Relaxed structures from a DFT study of interstitial O in Sb2Se3 (Pnma)

They can include metastable forms and reference structures, such as a clean host or a free molecule. Learned potentials proposed many of the starting structures, and made any amorphous part.

A periodic cell (OSb48Se72), relaxed in r2SCAN+rVV10:
121
Lattice="0 11.9659 11.609 0 11.9659 -11.609 -12.0115 0 11.609" pbc="T T T"
Se -0.6 14.83 -7.389
Se -0.573 10.858 -7.34
Sb -1.704 8.87 -5.367
Sb -1.712 12.789 -5.391
Sb -6.335 10.924 -3.818
Se -2.49 6.923 -3.553
Se -2.487 10.863 -3.565
Se -2.519 14.719 -3.574
Se -8.512 10.934 -2.258
Sb -0.324 2.957 -1.951
Sb -0.327 6.917 -1.951
Sb -0.329 14.866 -2.016
Sb -0.321 10.886 -1.95
Sb -0.231 18.858 -1.916
Se -5.348 8.933 -1.495
Se -5.356 12.942 -1.515
Se -5.352 16.926 -1.49
Se -1.508 16.851 -0.674
Se -1.536 4.941 -0.622
Se -1.533 8.907 -0.623
Se -1.517 12.873 -0.624
Se -1.483 20.948 -0.634
Sb -7.733 8.961 -0.442
Sb -7.734 12.934 -0.444
Sb -4.252 10.944 0.43
Sb -4.249 14.934 0.438
Sb -4.253 18.929 0.446
Sb -4.249 6.962 0.456
Se -10.423 10.908 0.633
Se -6.631 6.957 1.504
Se -6.643 10.956 1.466
Se -6.627 14.921 1.495
Sb -11.632 12.932 2.007
Se -3.46 12.93 2.244
Se -3.461 16.919 2.244
Se -3.459 4.969 2.273
Se -3.472 8.967 2.251
Se -3.448 20.902 2.266
Se -9.421 8.9 3.547
Se -9.434 12.914 3.562
Se -9.48 16.902 3.565
Sb -5.643 4.988 3.823
Sb -5.644 8.967 3.826
Sb -5.613 12.935 3.827
Sb -5.624 16.916 3.823
Sb -5.628 20.897 3.821
Se -0.666 6.922 4.282
Se -0.598 14.909 4.309
Se -0.587 18.868 4.285
Se -0.635 10.901 4.36
Se -4.488 2.966 5.181
Se -4.475 7.007 5.176
Se -4.439 10.944 5.197
Se -4.444 14.922 5.186
Se -4.447 18.898 5.188
Se -4.458 22.893 5.178
Sb -10.258 14.857 5.308
Sb -10.224 6.89 5.361
Sb -10.231 10.874 5.388
Sb -10.336 18.873 5.38
Sb -1.704 12.954 6.244
Sb -1.705 16.895 6.247
Sb -1.928 4.753 6.265
Sb -1.72 9.017 6.341
Se -7.52 0.962 6.445
Se -7.514 4.977 6.437
Se -7.522 8.957 6.445
Se -7.521 12.931 6.442
Se -7.534 16.904 6.435
Se -7.521 20.894 6.436
Se -11.329 4.932 7.287
Se -11.323 8.894 7.278
Se -11.339 12.864 7.263
Se -11.574 16.959 7.375
O -3.012 5.826 7.623
Sb -6.333 2.963 7.798
Sb -6.32 6.952 7.78
Sb -6.344 10.94 7.809
Sb -6.348 14.923 7.802
Sb -6.345 18.895 7.786
Se -2.463 10.983 8.088
Se -2.491 14.922 8.063
Se -2.629 7.335 8.505
Se -8.518 2.972 9.349
Se -8.499 6.96 9.364
Se -8.513 10.939 9.376
Se -8.514 14.92 9.371
Se -8.508 18.903 9.362
Sb -0.267 10.952 9.689
Se -5.34 12.932 10.143
Se -5.341 16.917 10.134
Se -5.376 8.961 10.15
Se -1.514 12.938 11.001
Sb -7.739 4.951 11.161
Sb -7.756 8.938 11.192
Sb -7.73 12.934 11.183
Sb -7.728 16.926 11.176
Sb -4.247 10.937 12.072
Sb -4.245 14.936 12.076
Se -10.476 2.954 12.244
Se -10.47 10.888 12.244
Se -10.461 14.869 12.224
Se -10.443 18.859 12.24
Se -10.486 6.931 12.261
Se -6.629 6.943 13.114
Se -6.626 10.939 13.138
Se -6.624 14.929 13.131
Sb -11.632 12.887 13.576
Sb -11.618 16.872 13.612
Sb -11.59 20.889 13.626
Sb -11.667 4.944 13.653
Sb -11.663 8.885 13.663
Se -3.462 12.932 13.882
Se -9.448 16.874 15.149
Se -9.486 8.893 15.203
Se -9.472 12.879 15.172
Sb -5.651 12.922 15.421
Sb -10.248 10.907 17.002
Sb -10.23 14.873 16.984
Se -11.325 12.937 18.898
Se -11.339 8.938 18.96

A periodic cell (OSb48Se72, charge +2), relaxed in r2SCAN+rVV10:
121
Lattice="0 11.9659 11.609 0 11.9659 -11.609 -12.0115 0 11.609" pbc="T T T"
Se -0.621 10.979 -7.287
Se -0.629 14.973 -7.295
Sb -1.78 8.988 -5.371
Sb -1.723 13.002 -5.35
Sb -6.342 10.915 -3.826
Se -2.58 6.981 -3.575
Se -2.562 10.987 -3.555
Se -2.523 14.966 -3.536
Se -8.504 10.919 -2.234
Sb -0.367 2.979 -2.016
Sb -0.434 6.975 -2.005
Sb -0.407 10.972 -1.995
Sb -0.363 14.957 -1.956
Sb -0.343 18.946 -1.951
Se -5.236 16.847 -1.558
Se -5.326 8.984 -1.401
Se -5.341 12.909 -1.414
Se -1.543 4.972 -0.628
Se -1.562 8.971 -0.611
Se -1.554 12.979 -0.595
Se -1.525 16.96 -0.593
Se -1.528 20.942 -0.591
Sb -7.775 12.935 -0.471
Sb -7.729 8.991 -0.37
Sb -4.235 7.001 0.453
Sb -4.265 10.988 0.464
Sb -4.203 18.952 0.539
Se -10.448 10.977 0.632
Sb -4.207 14.859 0.564
Se -6.698 15.036 1.414
Se -6.594 6.988 1.576
Se -6.632 10.968 1.57
Sb -11.626 12.975 1.98
Se -3.457 4.991 2.333
Se -3.455 8.998 2.31
Se -3.485 16.953 2.305
Se -3.502 20.964 2.26
Se -3.558 12.996 2.364
Se -9.439 8.972 3.59
Se -9.465 12.971 3.574
Se -9.468 16.964 3.56
Sb -5.674 8.99 3.658
Sb -5.695 16.994 3.844
Sb -5.664 4.99 3.913
Sb -5.691 20.94 3.857
Sb -5.764 12.97 4.033
Se -0.653 6.976 4.322
Se -0.655 10.941 4.281
Se -0.637 14.954 4.31
Se -0.672 18.952 4.301
Se -4.43 2.936 5.198
Se -4.538 7.012 5.21
Se -4.609 10.956 5.246
Se -4.492 15.008 5.23
Se -4.48 18.966 5.174
Se -4.467 22.907 5.194
Sb -10.296 6.973 5.329
Sb -10.262 11.002 5.377
Sb -10.262 14.972 5.374
Sb -10.282 18.942 5.373
Sb -1.724 4.992 6.243
Sb -1.746 8.951 6.229
Sb -1.749 16.932 6.242
Sb -1.762 12.931 6.251
Se -7.557 17.019 6.443
Se -7.55 20.924 6.433
Se -7.418 4.879 6.524
Se -7.52 13.033 6.527
Se -7.736 8.668 6.98
Se -11.395 4.975 7.317
Se -11.419 9.024 7.311
Se -11.355 12.974 7.318
Se -11.364 16.961 7.309
Sb -6.299 2.837 7.783
Sb -6.32 15.041 7.771
Sb -6.343 18.962 7.8
Sb -6 6.645 8
Se -2.502 6.98 8.069
Se -2.547 10.962 8.063
Sb -6.34 11.072 8.122
Se -2.542 14.94 8.053
Se -8.975 7.685 8.756
Se -8.485 2.92 9.349
O -7.637 6.571 9.339
Se -8.515 15.068 9.374
Se -8.498 18.987 9.389
Se -8.584 11.141 9.471
Sb -0.375 10.965 9.629
Se -5.421 8.99 10.099
Se -5.391 13 10.079
Se -5.323 16.997 10.189
Se -1.528 12.956 11.002
Sb -7.593 4.906 11.161
Sb -7.771 13.169 11.211
Sb -7.736 17.023 11.181
Sb -7.725 9.208 11.308
Sb -4.23 10.994 12.04
Se -10.435 2.99 12.217
Se -10.399 6.965 12.155
Se -10.482 10.973 12.237
Sb -4.209 15.045 12.168
Se -10.449 18.953 12.246
Se -10.474 14.948 12.258
Se -6.627 6.986 13.089
Se -6.673 10.991 13.067
Se -6.621 14.982 13.138
Sb -11.591 5 13.54
Sb -11.606 8.94 13.546
Sb -11.667 12.965 13.634
Sb -11.637 16.961 13.6
Sb -11.61 20.956 13.61
Se -3.509 12.909 13.871
Se -9.468 8.957 15.154
Se -9.481 12.967 15.17
Se -9.463 16.957 15.192
Sb -5.658 12.964 15.498
Sb -10.29 10.95 16.953
Sb -10.28 14.941 16.993
Se -7.545 12.867 18.023
Se -11.384 8.979 18.901
Se -11.387 12.943 18.906

A periodic cell (OSb24Se36, charge -2), relaxed in r2SCAN+rVV10 with forces of up to 0.32 eV/Å left:
61
Lattice="0 0 -11.609 0 -11.9659 0 -12.0115 0 0" pbc="T T T"
O -9.656 -11.056 -11.507
Sb -4.29 -0.954 -11.27
Sb -4.298 -9.01 -11.248
Sb -4.251 -4.978 -11.089
Se -10.464 -8.513 -10.996
Se -10.486 -1.591 -11.038
Se -10.601 -5.059 -10.875
Sb -11.048 -11.011 -10.103
Se -6.662 -8.985 -10.108
Se -6.65 -0.981 -10.136
Se -6.641 -4.984 -10.041
Sb -11.847 -6.949 -9.557
Sb -11.867 -3.153 -9.605
Se -3.442 -10.966 -9.404
Se -3.47 -6.981 -9.332
Se -3.478 -2.967 -9.333
Se -9.293 -10.997 -7.958
Se -9.629 -6.976 -7.965
Se -9.636 -3.059 -8.004
Sb -5.577 -10.938 -7.818
Sb -5.635 -6.958 -7.781
Sb -5.631 -2.946 -7.768
Se -0.645 -9.054 -7.206
Se -0.654 -0.951 -7.209
Se -0.679 -5 -7.089
Se -4.43 -8.947 -6.426
Se -4.473 -4.943 -6.407
Se -4.417 -0.954 -6.419
Sb -10.26 -9.026 -6.216
Sb -10.265 -1.039 -6.248
Sb -10.272 -5.018 -6.134
Sb -1.712 -10.978 -5.276
Sb -1.734 -7.024 -5.33
Sb -1.738 -2.946 -5.313
Se -7.511 -7.034 -5.185
Se -7.524 -3.016 -5.176
Se -7.453 -11.006 -5.101
Se -11.352 -10.986 -4.196
Se -11.377 -7.025 -4.233
Se -11.376 -2.991 -4.218
Sb -6.41 -5.023 -3.838
Sb -6.29 -1.028 -3.751
Sb -6.292 -9.029 -3.742
Se -2.474 -8.979 -3.471
Se -2.54 -4.993 -3.524
Se -2.464 -1.006 -3.46
Se -8.514 -8.942 -2.264
Se -8.503 -1.029 -2.255
Se -8.593 -4.989 -2.248
Sb -0.292 -8.928 -1.934
Sb -0.423 -4.987 -1.94
Sb -0.258 -1.031 -1.925
Se -5.019 -10.965 -1.681
Se -5.342 -6.957 -1.486
Se -5.329 -3.016 -1.495
Se -1.615 -6.973 -0.586
Se -1.607 -2.993 -0.593
Sb -7.74 -10.974 -0.484
Se -1.328 -10.964 -0.517
Sb -7.748 -6.992 -0.447
Sb -7.741 -2.987 -0.44

A periodic cell (OSb24Se36, charge -2), relaxed in r2SCAN+rVV10 with forces of up to 0.23 eV/Å left:
61
Lattice="0 0 -11.609 0 -11.9659 0 -12.0115 0 0" pbc="T T T"
O -9.481 -11.038 -11.286
Sb -4.293 -8.999 -11.286
Sb -4.282 -0.932 -11.296
Sb -4.276 -4.959 -11.06
Se -10.508 -1.576 -11.095
Se -10.49 -8.52 -11.026
Se -10.616 -5.044 -10.887
Sb -11.017 -11.013 -10.059
Se -6.653 -8.991 -10.127
Se -6.637 -0.95 -10.137
Se -6.659 -4.974 -10.004
Sb -11.868 -6.942 -9.589
Sb -11.886 -3.127 -9.646
Se -3.439 -10.95 -9.415
Se -3.489 -6.973 -9.323
Se -3.494 -2.954 -9.322
Se -9.628 -6.972 -7.994
Se -9.642 -3.023 -8.028
Se -9.3 -10.979 -7.932
Sb -5.563 -10.931 -7.811
Sb -5.653 -6.947 -7.784
Sb -5.653 -2.94 -7.771
Se -0.652 -9.055 -7.231
Se -0.661 -0.921 -7.228
Se -0.69 -4.973 -7.127
Se -4.455 -8.937 -6.404
Se -4.516 -4.938 -6.394
Se -4.447 -0.946 -6.399
Sb -10.275 -1.029 -6.251
Sb -10.276 -8.993 -6.218
Sb -10.282 -5.006 -6.183
Sb -1.756 -7.007 -5.359
Sb -1.731 -10.955 -5.297
Sb -1.758 -2.915 -5.343
Se -7.55 -7.025 -5.176
Se -7.558 -2.996 -5.171
Se -7.5 -10.994 -5.082
Se -11.394 -6.99 -4.276
Se -11.398 -2.992 -4.258
Se -11.367 -10.965 -4.208
Sb -6.45 -5.012 -3.831
Sb -6.34 -9.013 -3.736
Sb -6.335 -1.018 -3.743
Se -2.558 -4.975 -3.566
Se -2.496 -8.953 -3.498
Se -2.502 -0.993 -3.489
Se -8.557 -8.934 -2.236
Se -8.618 -4.974 -2.236
Se -8.544 -1.025 -2.232
Sb -0.306 -8.898 -1.965
Sb -0.443 -4.966 -1.98
Sb -0.278 -1.016 -1.98
Se -4.965 -10.952 -1.683
Se -5.372 -6.944 -1.484
Se -5.355 -3.008 -1.492
Se -1.638 -6.945 -0.614
Se -1.632 -2.981 -0.631
Sb -7.688 -10.968 -0.451
Se -1.302 -10.942 -0.547
Sb -7.775 -6.999 -0.439
Sb -7.764 -2.967 -0.439

A periodic cell (OSb24Se36, charge -2), relaxed in r2SCAN+rVV10 with forces of up to 0.22 eV/Å left:
61
Lattice="0 0 -11.609 0 -11.9659 0 -12.0115 0 0" pbc="T T T"
Sb -4.257 -5.067 -11.187
Sb -4.245 -0.963 -11.16
Sb -4.273 -9.016 -11.131
Se -10.481 -5.009 -10.987
Se -10.475 -0.981 -10.982
Se -10.552 -8.973 -10.919
Se -6.626 -5.043 -10.085
Se -6.615 -0.998 -10.067
Se -6.642 -9.009 -10.04
Sb -11.624 -2.988 -9.68
Sb -11.738 -10.952 -9.57
Sb -11.716 -6.987 -9.548
Se -3.414 -3.025 -9.395
Se -3.468 -10.993 -9.306
Se -3.467 -6.999 -9.333
Se -9.527 -10.962 -8.08
Se -9.491 -6.926 -8.081
Se -9.458 -2.952 -8.071
Sb -5.692 -11.016 -7.769
Sb -5.654 -6.934 -7.782
Sb -5.524 -2.998 -7.797
Se -0.997 -8.933 -7.484
Se -0.637 -4.921 -7.304
Se -0.661 -0.979 -7.309
Se -4.662 -8.975 -6.354
Se -4.344 -4.986 -6.438
Se -4.356 -1.023 -6.44
Sb -10.262 -8.945 -6.274
Sb -10.245 -4.972 -6.28
Sb -10.26 -0.944 -6.275
O -8.388 -9.066 -5.673
Sb -1.696 -10.841 -5.503
Sb -1.686 -6.943 -5.465
Se -7.488 -11.553 -5.292
Se -7.515 -6.533 -5.253
Sb -1.723 -2.903 -5.288
Se -7.403 -3.067 -5.118
Se -11.361 -10.902 -4.339
Sb -6.96 -9.017 -4.311
Se -11.336 -6.948 -4.321
Se -11.342 -2.953 -4.257
Sb -6.188 -4.958 -3.779
Sb -6.156 -1.167 -3.841
Se -2.509 -8.92 -3.629
Se -2.477 -4.947 -3.546
Se -2.475 -0.928 -3.547
Se -8.74 -9.003 -2.203
Se -8.429 -4.985 -2.21
Se -8.403 -1.073 -2.247
Sb -0.385 -8.898 -2.012
Sb -0.32 -4.915 -2.005
Sb -0.314 -0.913 -2.006
Se -5.354 -10.935 -1.468
Se -5.367 -7.085 -1.477
Se -5.315 -3.009 -1.339
Se -1.556 -10.89 -0.646
Se -1.534 -6.9 -0.633
Se -1.489 -2.904 -0.626
Sb -7.752 -11.022 -0.496
Sb -7.751 -7.042 -0.457
Sb -7.726 -3.044 -0.369

A periodic cell (OSb24Se36), relaxed in r2SCAN+rVV10 with forces of up to 0.21 eV/Å left:
61
Lattice="0 0 -11.609 0 -11.9659 0 -12.0115 0 0" pbc="T T T"
Sb -4.24 -8.917 -11.186
Sb -4.237 -0.964 -11.2
Se -10.572 -5.038 -11.095
Sb -4.203 -4.928 -11.089
Se -10.529 -9.038 -11.026
Se -10.498 -1.03 -11.032
Se -6.621 -8.934 -10.096
Se -6.613 -0.967 -10.098
Se -6.584 -4.96 -10.049
Sb -11.704 -3.02 -9.761
Sb -11.701 -7.044 -9.7
Sb -11.639 -11.03 -9.595
Se -3.446 -10.938 -9.369
Se -3.446 -6.969 -9.323
Se -3.441 -2.934 -9.325
Se -9.484 -6.941 -8.222
Se -9.488 -3.115 -8.237
Se -9.415 -10.998 -8.145
Sb -5.617 -10.905 -7.882
Sb -5.633 -6.936 -7.753
Sb -5.641 -2.93 -7.76
Se -0.653 -5.005 -7.342
Se -0.539 -9.109 -7.173
Se -0.542 -0.914 -7.166
Se -4.516 -8.954 -6.404
Sb -10.228 -5.019 -6.429
Se -4.468 -4.924 -6.412
Se -4.541 -0.9 -6.408
Sb -10.116 -8.959 -6.298
Sb -10.097 -1.077 -6.331
Sb -1.688 -7.019 -5.427
Sb -1.69 -3.034 -5.439
Sb -1.863 -11.026 -5.21
Se -7.554 -6.973 -5.152
Se -7.557 -3.018 -5.158
Se -7.687 -10.975 -5.06
Se -11.329 -7.049 -4.371
Se -10.283 -11.011 -4.345
Se -11.343 -2.967 -4.346
O -0.289 -11.119 -3.924
Sb -6.362 -4.994 -3.812
Sb -6.435 -8.921 -3.69
Sb -6.435 -1.053 -3.72
Se -2.634 -8.914 -3.571
Se -2.489 -5.01 -3.638
Se -2.695 -1.124 -3.56
Se -8.526 -4.962 -2.218
Sb -0.467 -0.865 -2.198
Sb -0.458 -9.009 -2.063
Se -8.569 -8.892 -2.138
Sb -0.336 -4.953 -2.059
Se -8.549 -1.043 -2.133
Se -5.391 -10.944 -1.463
Se -5.376 -6.954 -1.485
Se -5.366 -2.969 -1.468
Se -1.622 -10.949 -0.651
Se -1.533 -6.981 -0.691
Se -1.51 -2.958 -0.709
Sb -7.745 -6.923 -0.383
Sb -7.741 -3.005 -0.372
Sb -7.748 -10.952 -0.337

A periodic cell (OSb24Se36, charge +2), relaxed in r2SCAN+rVV10 with forces of up to 0.27 eV/Å left:
61
Lattice="0 0 -11.609 0 -11.9659 0 -12.0115 0 0" pbc="T T T"
Sb -4.235 -4.848 -11.281
Sb -4.259 -8.987 -11.146
Se -10.476 -9.128 -10.984
Se -10.445 -5.113 -11.032
Se -10.459 -1.149 -10.99
Sb -4.228 -0.906 -10.965
Se -6.653 -4.872 -10.259
Se -6.728 -1.024 -10.167
Se -6.68 -8.979 -10.145
Sb -11.659 -11.098 -9.615
Sb -11.604 -7.108 -9.62
Sb -11.631 -3.134 -9.644
Se -3.516 -6.98 -9.418
Se -3.536 -2.948 -9.341
Se -3.526 -10.9 -9.225
Sb -5.84 -6.628 -8.28
Se -9.475 -11.097 -8.052
Se -9.453 -7.082 -8.069
Se -9.484 -3.127 -8.042
Sb -5.779 -2.889 -7.727
Sb -5.742 -10.914 -7.563
Se -0.594 -9.074 -7.348
Se -0.596 -5.11 -7.27
Se -0.612 -1.11 -7.298
Se -4.479 -4.905 -6.659
Se -4.493 -0.963 -6.422
O -4.669 -9.669 -6.269
Sb -10.243 -9.126 -6.281
Sb -10.23 -5.087 -6.238
Sb -10.255 -1.125 -6.219
Se -4.812 -7.894 -6.029
Sb -1.714 -11.082 -5.365
Sb -1.708 -3.081 -5.401
Sb -1.666 -7.069 -5.311
Se -7.091 -7.265 -5.237
Se -7.464 -3.079 -5.177
Se -7.525 -10.993 -5.128
Se -11.35 -11.077 -4.326
Se -11.354 -3.103 -4.325
Se -11.336 -7.102 -4.245
Sb -6.334 -1.046 -3.893
Sb -6.184 -4.971 -3.655
Se -2.521 -9.097 -3.559
Se -2.517 -5.085 -3.589
Se -2.504 -1.089 -3.579
Sb -6.297 -9.226 -3.394
Se -8.501 -5.07 -2.402
Se -8.559 -0.985 -2.331
Se -8.593 -8.983 -2.235
Sb -0.384 -9.046 -1.969
Sb -0.36 -5.066 -1.961
Sb -0.372 -1.062 -1.97
Se -5.365 -2.996 -1.598
Se -5.42 -11.056 -1.45
Se -5.377 -7.002 -1.516
Se -1.554 -11.049 -0.597
Se -1.554 -7.042 -0.622
Se -1.554 -3.059 -0.616
Sb -7.819 -2.925 -0.614
Sb -7.789 -6.984 -0.46
Sb -7.803 -11.039 -0.357

A periodic cell (OSb24Se36, charge +2), relaxed in HSE06 with forces of up to 0.20 eV/Å left:
61
Lattice="0 0 -11.609 0 -11.9659 0 -12.0115 0 0" pbc="T T T"
Sb -4.229 -0.948 -11.228
Sb -4.187 -4.96 -11.09
Se -10.427 -9.037 -10.976
Sb -4.138 -8.992 -10.983
Se -10.367 -5.05 -11.019
Se -10.443 -1.047 -10.958
Se -6.624 -8.853 -10.204
Se -6.555 -5.003 -10.063
Se -6.616 -0.982 -10.114
Sb -11.538 -7.01 -9.663
Sb -11.592 -11.009 -9.602
Sb -11.524 -3.073 -9.636
Se -3.454 -2.973 -9.357
Se -3.602 -11.01 -9.307
Se -3.45 -6.988 -9.278
Se -9.499 -10.996 -7.993
Se -9.476 -7.005 -7.99
Se -9.449 -3.036 -7.989
Sb -5.619 -3 -7.941
Sb -5.651 -6.949 -7.736
Sb -5.734 -10.976 -7.559
Se -0.609 -8.98 -7.279
Se -0.645 -4.999 -7.286
Se -0.619 -1.032 -7.303
Se -4.451 -8.994 -6.419
Se -4.56 -4.922 -6.422
Se -4.581 -1.044 -6.402
Sb -10.303 -5.037 -6.252
Sb -10.284 -9.015 -6.206
Sb -10.297 -1.021 -6.234
Sb -1.729 -10.958 -5.379
Sb -1.708 -6.996 -5.406
Sb -1.757 -2.991 -5.419
Se -7.519 -11.078 -5.091
Se -7.396 -7.087 -5.084
Se -7.759 -3.317 -4.582
Se -11.39 -10.997 -4.326
Se -11.397 -7.003 -4.31
Se -11.446 -2.981 -4.328
Sb -6.289 -9.116 -3.84
Se -2.492 -8.987 -3.591
Sb -6.008 -5.363 -3.628
Se -2.521 -4.992 -3.615
Se -2.536 -0.994 -3.597
Sb -6.364 -1.01 -3.497
Se -8.937 -4.255 -2.781
O -7.647 -5.425 -2.279
Se -8.441 -8.977 -2.236
Se -8.541 -0.887 -2.079
Sb -0.392 -8.974 -2.009
Sb -0.448 -4.981 -2.005
Sb -0.446 -0.989 -2.007
Se -5.367 -11.007 -1.463
Se -5.203 -7.057 -1.542
Se -5.412 -3.007 -1.42
Se -1.53 -10.95 -0.606
Se -1.508 -6.979 -0.619
Se -1.542 -2.981 -0.613
Sb -7.544 -7.013 -0.466
Sb -7.759 -10.822 -0.404
Sb -7.697 -2.753 -0.211

A periodic cell (OSb24Se36, charge +1, net moment 1 μB), relaxed in HSE06 with forces of up to 0.11 eV/Å left:
61
Lattice="0 0 -11.609 0 -11.9659 0 -12.0115 0 0" pbc="T T T"
Sb -4.294 -8.803 -11.197
Sb -4.254 -4.812 -11.162
Sb -4.344 -0.842 -11.212
Se -10.564 -1.065 -11.055
Se -10.527 -9.061 -11.022
Se -10.47 -5.013 -11.018
Se -6.634 -8.839 -10.094
Se -6.666 -4.925 -10.123
Se -6.664 -0.885 -10.075
Sb -11.72 -11.015 -9.678
Sb -11.696 -3.115 -9.666
Sb -11.575 -7.025 -9.571
Se -3.504 -10.856 -9.401
Se -3.545 -6.789 -9.381
Se -3.525 -2.878 -9.376
Se -9.612 -11.097 -8.103
Se -9.546 -3.032 -8.105
Se -9.514 -7.144 -8.013
Sb -5.651 -10.811 -7.887
Sb -5.654 -2.879 -7.806
Sb -5.636 -6.842 -7.72
Se -0.767 -8.931 -7.529
Se -0.619 -5.032 -7.366
Se -0.704 -1.087 -7.379
Se -4.508 -8.828 -6.453
Se -4.513 -4.833 -6.405
Sb -10.337 -1.202 -6.378
Se -4.543 -0.868 -6.442
Sb -10.312 -5.231 -6.262
Sb -10.621 -9.36 -6.176
Sb -1.676 -10.925 -5.631
Sb -1.808 -6.98 -5.378
Sb -1.698 -2.99 -5.397
Se -7.586 -10.861 -5.234
O -11.79 -10.724 -5.151
Se -7.607 -2.901 -5.172
Se -7.555 -6.883 -5.131
Se -11.425 -7.041 -4.407
Se -11.375 -3.124 -4.372
Sb -6.333 -0.885 -4.078
Sb -6.398 -8.891 -3.833
Sb -6.421 -4.88 -3.778
Se -2.424 -9.041 -3.693
Se -2.221 -0.878 -3.711
Se -2.55 -5.023 -3.609
Se -10.249 -11.768 -3.162
Se -8.521 -8.903 -2.233
Se -8.554 -4.913 -2.191
Se -8.42 -0.847 -2.158
Sb -0.431 -5.039 -2.051
Sb -0.351 -8.999 -1.99
Sb -0.296 -1.041 -1.822
Se -5.389 -6.877 -1.509
Se -5.394 -10.829 -1.405
Se -5.521 -2.838 -1.439
Se -1.562 -10.969 -0.701
Se -1.542 -7.058 -0.702
Se -1.654 -3.148 -0.664
Sb -7.78 -6.953 -0.534
Sb -7.74 -10.804 -0.304
Sb -7.756 -3.152 -0.181

A periodic cell (OSb24Se36), relaxed in HSE06 with forces of up to 0.30 eV/Å left:
61
Lattice="0 0 -11.609 0 -11.9659 0 -12.0115 0 0" pbc="T T T"
Sb -4.283 -8.916 -11.168
Sb -4.278 -4.925 -11.178
Sb -4.281 -0.945 -11.184
Se -10.488 -9.069 -10.957
Se -10.491 -5.088 -10.916
Se -10.475 -1.079 -10.946
Se -6.628 -8.939 -10.118
Se -6.624 -4.942 -10.129
Se -6.634 -0.941 -10.138
Sb -11.615 -11.032 -9.59
Sb -11.64 -7.075 -9.532
Sb -11.637 -3.101 -9.507
Se -3.476 -10.924 -9.393
Se -3.483 -6.929 -9.391
Se -3.494 -2.94 -9.4
Se -9.483 -11.051 -8.002
Se -9.498 -7.061 -8.029
Se -9.484 -3.094 -8.007
Sb -5.593 -10.92 -7.811
Sb -5.603 -6.9 -7.799
Sb -5.612 -2.918 -7.802
Se -0.572 -9.083 -7.339
Se -0.621 -5.047 -7.346
Se -0.584 -1.126 -7.261
Se -4.49 -4.882 -6.454
Se -4.488 -8.911 -6.446
Se -4.459 -0.936 -6.434
Sb -10.253 -9.129 -6.266
Sb -10.33 -5.122 -6.233
Sb -10.245 -1.137 -6.194
Sb -1.672 -11.06 -5.398
Sb -1.914 -7.167 -5.333
Se -7.526 -10.965 -5.163
Se -7.527 -6.971 -5.166
Se -7.53 -2.993 -5.17
Sb -1.689 -2.954 -5.21
Se -11.319 -11.037 -4.371
Se -11.567 -6.939 -4.273
Se -11.304 -3.049 -4.284
O -2.973 -6.07 -3.99
Sb -6.402 -8.968 -3.789
Sb -6.379 -4.993 -3.83
Sb -6.409 -0.997 -3.805
Se -2.472 -9.162 -3.594
Se -2.385 -0.984 -3.532
Se -2.559 -4.592 -3.074
Se -8.526 -8.937 -2.217
Se -8.501 -4.951 -2.218
Se -8.524 -0.967 -2.215
Sb -0.331 -8.994 -1.989
Sb -0.191 -5.031 -1.86
Sb -0.23 -0.973 -1.86
Se -5.389 -10.923 -1.49
Se -5.385 -6.942 -1.484
Se -5.391 -2.943 -1.466
Se -1.501 -7.014 -0.678
Se -1.475 -2.95 -0.662
Se -1.513 -10.972 -0.63
Sb -7.737 -10.939 -0.423
Sb -7.733 -6.947 -0.434
Sb -7.748 -2.955 -0.423

A periodic cell (OSb24Se36, charge -1, net moment 1 μB), relaxed in HSE06 with forces of up to 0.17 eV/Å left:
61
Lattice="0 0 -11.609 0 -11.9659 0 -12.0115 0 0" pbc="T T T"
Sb -4.331 -4.966 -11.12
Sb -4.335 -1.028 -11.13
Se -10.487 -4.961 -11.039
Se -10.499 -0.973 -11.014
Se -10.549 -9.013 -10.941
Sb -3.756 -8.969 -10.806
O -1.549 -8.973 -10.257
Sb -0.374 -10.695 -10.125
Se -6.46 -8.992 -10.07
Sb -0.345 -7.294 -10.118
Se -6.656 -5.006 -10.02
Sb -11.717 -2.988 -9.955
Se -6.65 -1.005 -10.018
Se -3.506 -2.997 -9.328
Se -3.49 -11.086 -9.202
Se -3.499 -6.872 -9.19
Se -9.53 -10.961 -8.137
Se -9.529 -6.937 -8.124
Se -9.534 -2.968 -8.146
Sb -5.612 -2.966 -7.66
Sb -5.709 -10.94 -7.628
Sb -5.721 -6.963 -7.623
Se -0.609 -8.942 -7.23
Se -0.639 -4.962 -7.229
Se -0.636 -0.957 -7.235
Sb -10.171 -8.93 -6.504
Sb -10.203 -4.973 -6.452
Sb -10.199 -0.947 -6.464
Se -4.477 -8.946 -6.369
Se -4.46 -4.972 -6.369
Se -4.461 -0.961 -6.36
Sb -1.67 -10.98 -5.42
Sb -1.667 -6.892 -5.419
Sb -1.66 -2.954 -5.417
Se -7.494 -11.019 -5.066
Se -7.491 -7.032 -5.058
Se -7.512 -3.046 -5.107
Se -11.365 -10.936 -4.251
Se -11.349 -6.983 -4.267
Se -11.348 -2.976 -4.288
Sb -6.38 -5.031 -3.679
Sb -6.398 -1.046 -3.671
Sb -6.375 -9.03 -3.648
Se -2.485 -8.952 -3.606
Se -2.428 -4.945 -3.575
Se -2.439 -0.987 -3.577
Sb -0.251 -8.961 -2.35
Se -8.495 -9.001 -2.108
Se -8.514 -5.026 -2.143
Sb -0.243 -4.893 -2.098
Sb -0.253 -1.058 -2.117
Se -8.534 -1.013 -2.134
Se -5.355 -11.016 -1.451
Se -5.344 -6.978 -1.442
Se -5.417 -3.008 -1.374
Se -1.566 -11.036 -0.861
Se -1.555 -6.873 -0.849
Se -1.496 -2.965 -0.693
Sb -7.861 -3.044 -0.398
Sb -7.618 -10.971 -0.257
Sb -7.602 -7.065 -0.249
